[GGA-PBEsol] Cu9NTe3 (Pm-3m, no. 221): formation energy from the elements = 0.29 eV atom⁻¹
[r²SCAN+SOC] Mn3Si (Pm-3n, no. 223) (remark: doubtful: the run may have ended in a false, metastable or unconverged electronic or spin state): magnetization M = 1.25 μB/atom
[PET-MAD-S 1.6 (machine-learned potential)] Ba2Au3Al4As (P-4m2, no. 115): formation energy from the elements = -0.66 eV atom⁻¹
[GW (G0W0@r²SCAN)] BaCuBiS3 (P21/m, no. 11), uniaxially strained by +1.5% along [010]: calculated min. direct gap = 1.404 eV
[GGA-PBEsol] InBi (P4/nmm, no. 129), -3.6% equibiaxial strain in (100), other strain components zero: calculated E_gap = 0.00 eV
[GGA-PBEsol] Ti6NbAl5 (P2/m, no. 10), under 8 GPa: DOS within ~0.4 eV of E_F = 0.781 states/eV per atom
[GGA-PBEsol] 2H-YCuO2, -4.5% equibiaxial strain in (0001), other strain components zero: E_onset (α = 10 μm⁻¹) = 2.867 eV, R(589 nm) = 19.49 %, RI at 589 nm = 2.581, extinction coefficient κ (λ = 589 nm) = 0.000, RI at 193 nm = 2.107, extinction coefficient κ (λ = 193 nm) = 0.927
[mBEEF] Co2TaAl (P4/mmm, no. 123), with the lattice vectors of Ti2TaAl: magnetization M = 0.58 μB/atom [experiment: unstrained Co2TaAl (phase not stated): saturation moment per atom 0.375 μB (at 4.2 or 5 K)]
[HSE12] MnNiAl2 (P4/mmm, no. 123): magnetization M = 0.97 μB/atom [experiment: Ni0.5Mn0.5Al (alloy, Pm-3m): saturation moment per atom 0.385 μB (4 K, vibrating sample magnetometry)]
[SOGGA11] RuCu4Ag4 (I4/mmm): magnetization M = 0.03 μB/atom
[LDA] NaAg3HfS4 (Imm2, no. 44) (remark: doubtful: it includes the strain energy of another functional's geometry): formation energy from the elements = -0.75 eV atom⁻¹
[r²SCAN] Be2Mg3Se2Te3 (R3m, no. 160), -1% biaxial strain parallel to (0001): atomic volume = 26.0 A^3/atom
[MS1] SnGe3C6 (I-4m2, no. 119): DOS within ~0.2 eV of E_F = 0.020 states/eV per atom
[GGA-PBEsol] Y2Pt (Pnma, no. 62): DOS within ~0.4 eV of E_F = 0.926 states/eV per atom
[rev-vdW-DF2] Zr2VS4Se2 (P3m1, no. 156), under 4 GPa: atomic volume = 20.1 A^3/atom
[HSEsol] CsClF (I4/mmm, no. 139): calculated E_gap = 4.82 eV
[GGA-PBEsol] TiAgAl (P63/mmc): DOS within ~0.2 eV of E_F = 0.936 states/eV per atom, Hill shear modulus = 59.73 GPa, polycrystalline Young's modulus (Hill) = 154.2 GPa, stiffness matrix element C11 = 228.9 GPa, stiffness matrix element C12 = 91.52 GPa, stiffness matrix element C13 = 74.62 GPa
[AM05] Li3NbO4 (I-42m, no. 121) (remark: doubtful): hole eff. mass (directional harmonic avg.) = 2.290 m0
[SevenNet-l3i5 (machine-learned potential)] BaCoZn3 (Pm-3m): Hill shear modulus = 24.80 GPa, polycrystalline Young's modulus (Hill) = 65.05 GPa, stiffness matrix element C11 = 133.9 GPa, stiffness matrix element C12 = 19.35 GPa, stiffness matrix element C44 = 13.03 GPa, Poisson's ratio ν_H in the Hill approximation = 0.312
[GGA-PBEsol] Cs2I3Br (C2/m, no. 12): ρ_calc = 3.963 g/cc, mean NN distance = 3.273 Å, lattice parameter along the a axis = 12.26 Å, unit-cell parameter b = 5.602 Å, cell length c = 9.950 Å, conventional unit-cell parameter β = 117.0 °
[vdW-DF3-opt2] CaPdS2O (Cmcm, no. 63): DOS within ~0.2 eV of E_F = 0.476 states/eV per atom
[GGA-PBEsol] AgCuCoSn (Pmmm, no. 47): lowest zone-center optical phonon frequency (negative if imaginary) = 78.14 1/cm
[HSE] CuMoO4 (C2/c, no. 15) (remark: doubtful: it includes the strain energy of another functional's geometry): formation energy from the elements = -1.42 eV atom⁻¹ [experiment: CuMoO4 (P-1): formation enthalpy -226.6 kcal/mol]
[MS2] WMoO6 (R3m), -1.5% biaxial strain in the (0001) plane: electron effective mass = 0.78 m0